Crystal	Symmetry	Case	Functional	Remark	Result	experiment
CaLa3Pd2Zn4	C2	-	PET-OMAD-S (machine-learned potential)	-	G_VRH 20.30 GPa; Young's modulus (Voigt–Reuss–Hill average) 54.99 GPa; Γ-point frequency of the computational cell's topmost phonon branch 242.7 cm-1; enthalpy of mixing ΔH_mix from the Immm end members Ca2PdZn2 and La2PdZn2 14.94 meV per atom; isotropic Poisson ratio (VRH) 0.354; polycrystalline P-wave velocity 3.570 km s⁻¹	-
SrPbP	P4/nmm	under 4.5 GPa	optB88-vdW	-	D(E) averaged from about 0.2 eV below to about 0.2 eV above E_F 0.259 states/eV per atom	-
Mg2CoSn	P63/mmc	-	r²SCAN+rVV10	-	D(E) averaged from about 0.2 eV below to about 0.2 eV above E_F 0.549 states/eV per atom	-
Rb3CdH5	I4/mcm	-	HISS	-	theoretical E_g^dir 4.652 eV	-
Pb3CdSSe3	Imm2	(001) plane strained biaxially by +0.5%	r²SCAN+rVV10	without LO-TO splitting	highest phonon wavenumber at q = 0 (without LO–TO splitting) 220 cm-1	-
BaTa2As2O11	R-3m	-	r2SCAN	-	lattice parameter along the a axis 5.456 Å; unit-cell parameter c 28.95 Å; calculated density 5.506 g/cm³; mean distance to the closest neighbouring atom 1.819 Å; d_max from O to its first coordination shell 1.891 Å	-
Ga2Al3O8	C2/m	-	PBEsol	-	E_form -2.44 eV per atom	-
Pd2Ni2GeSi	P4mm	-	r2SCAN	-	bulk resistivity × MFP, c direction 30.03 10⁻¹⁶ Ω m²	-
Ag3BiSe4	I-42m	-	PBEsol	-	D(E) averaged from about 0.2 eV below to about 0.2 eV above E_F 0.571 states/eV per atom; G_VRH 9.57 GPa; Young's modulus (Voigt–Reuss–Hill average) 27.13 GPa; c11 62.81 GPa; c12 51.47 GPa; c13 51.04 GPa	-
CaLuZn4	F-43m	-	PBEsol	-	K_0 69 GPa	-
ZnSc2GeO6	P-3m1	-	BEEF-vdW	-	E_form -2.25 eV per atom	-
YPd6Si	P4/mmm	-	PBEsol	without LO-TO splitting	highest phonon wavenumber at q = 0 (without LO–TO splitting) 234 cm-1	-
La3Au3Bi2SbH3	R3	-	rMS-RPBEl	-	E_form -0.68 eV per atom	-
Sb4O4TeS	Cmmm	-	LDA	-	E_form -1.09 eV per atom	-
Y5ScN6	C2/m	-	r2SCAN	without LO-TO splitting	highest phonon wavenumber at q = 0 (without LO–TO splitting) 586 cm-1	-
Zr4Fe2Pt2Bi3Sb	C2	-	r²SCAN+rVV10	-	E_form -0.60 eV per atom	-
ordered Mg0.5Zn0.5Te	P-4m2	(001) in-plane biaxial strain of -2.25%, no out-of-plane cell relaxation	PBEsol	-	ε(0) 9.3	-
NiAs-type RhBi	P6_3/mmc	-	r²SCAN+SOC	-	atomic volume 21.1 A^3/atom	volume = 20.55 Å³/atom (diffraction)
InGeSbI6	P312	-	r2SCAN	-	CBM effective mass 0.42 m_e	-
ferroelectric lithium niobate	R3c	(0001) plane strained biaxially by -1%	PET-OMat-S+D3(BJ) (machine-learned potential)	-	E_strain 1.446 meV per atom; average in-plane stress (tensile positive) -2.308 GPa	-
SrScGa	P4/nmm	-	r2SCAN	-	Γ-point frequency of the computational cell's topmost phonon branch 250.1 cm-1	-
K2TiRuC6	Fm-3m	-	r2SCAN	-	D(E) averaged from about 0.2 eV below to about 0.2 eV above E_F 0.460 states/eV per atom	-
zircon-type hafnium silicate	-	(100) plane strained biaxially by +1%	PET-MAD-S 1.6 (machine-learned potential)	-	E_strain 3.633 meV per atom; average in-plane stress (tensile positive) 5.327 GPa	-
indium phosphate	Cmcm	at the lattice parameters of BiPO4	r²SCAN+D3(BJ)	without LO-TO splitting	highest phonon wavenumber at q = 0 (without LO–TO splitting) 1001 cm-1	-
Mg2ZnCu2O5	Imm2	-	HSE06	-	net magnetic moment μ 0.20 μ_B/atom	-
TiNbNi2Zn2	P-3m1	-2% uniaxial strain along [1-100]	r2SCAN	without LO-TO splitting	highest phonon wavenumber at q = 0 (without LO–TO splitting) 319 cm-1	-
ordered Sn0.25Si0.75	Cm	-	HSE06	-	theoretical E_g^dir 1.083 eV	-
ordered NaBeAs0.25P0.75	I4mm	under 6 GPa	HSEsol	-	theoretical E_g^dir 2.195 eV	-
ordered Zr0.5Ti0.5MoN2	Pmmm	-	PBEsol	-	K_0 317 GPa	-
LiInO2	I-42d	-	BLYP	doubtful: it includes the strain energy of another functional's geometry	E_form -1.78 eV per atom	-
LaPtNiZn	R3m	-	PBEsol	-	E_form -0.62 eV per atom	-
NaMgAsO4	I-4	-	SevenNet-0 (machine-learned potential)	-	K_0 42 GPa	-